Computed values

SevenNet-0 (machine-learned potential) run on Sn4GeSiO8 in P3m1 (remark: without LO-TO splitting) finished: highest Γ-point phonon frequency = 816 1/cm
PET-MAD-S 1.6 (machine-learned potential) run on stannite CZTSe, under biaxial strain of +0.5% in the (100) plane (remark: without LO-TO splitting) finished: highest Γ-point phonon frequency = 215 1/cm [measured: unstrained Cu2ZnSnSe4 (I-4): highest zone-centre phonon = 236 cm⁻¹ (powder, Raman)]